DFT results

Experimentally, unstrained LiNbO3 (R-3c) has a volume of 10.29 Å³/atom (diffraction). Within PET-MAD-S 1.6 (machine-learned potential), paraelectric lithium metaniobate (biaxially strained by -1% in the (0001) plane) is found to have a mean atomic volume of 10.5 Å³/atom.